First-principles data

At the PBE level, rutile MgF2 (P42/mnm) shows an average volume per atom of 11.3 A^3/atom. In the lab, it shows a volume of 10.88 Å³/atom (diffraction).
At the rSCAN level, B2 NiAl shows an average volume per atom of 11.7 A^3/atom. Measurements on it find a volume of 11.96 Å³/atom (diffraction).
At the PBE level, 3C-SiC (F-43m) (+1.2% uniaxial strain along [110]) shows an average volume per atom of 10.5 A^3/atom. Measurements on unstrained SiC (F-43m) find a volume of 10.35 Å³/atom (diffraction).
According to PBEsol, Zn2STe (P3m1) (-2% biaxial strain in the (0001) plane) has an average volume per atom of 22.8 A^3/atom.
According to MACE-MPA-0 (machine-learned potential), ScGa2AlN4 (Cmmm) has an average volume per atom of 9.9 A^3/atom.
According to PBE, trigonal C2 Nb1 Ta1 (P-3m1, trigonal) has an average volume per atom of 11.9 A^3/atom.
According to LDA, C54 TiSi2 (-1.5% [010] uniaxial strain) has an average volume per atom of 13.4 A^3/atom. Experimentally, unstrained TiSi2 (Fddd) has a volume of 14.14 Å³/atom (diffraction).
At the MEAM (force field) level, L12 PtCu3 shows an average volume per atom of 12.7 A^3/atom.
At the r2SCAN level, ceria (CeO2) (Fm-3m, cubic) (+2% (001) biaxial strain) shows an average volume per atom of 13.8 A^3/atom. Experimentally, unstrained CeO2 (Fm-3m) has a volume of 13.18 Å³/atom (298 K, diffraction).
According to MACE-MPA-0 (machine-learned potential), hexagonal Be (P6_3/mmc, hexagonal) (-2.4% [0001] uniaxial strain) has an average volume per atom of 7.7 A^3/atom. In experiments on unstrained Be (P63/mmc), the volume is 8.11 Å³/atom (diffraction).
According to PBEsol, alpha-BeO (-0.5% (0001) biaxial strain) has an average volume per atom of 6.8 A^3/atom. When unstrained BeO (P63mc) is measured, the volume is 6.90 Å³/atom (diffraction).
At the r2SCAN level, B1 ScSb shows an average volume per atom of 25.4 A^3/atom. In experiments on it, the volume is 25.05 Å³/atom (diffraction).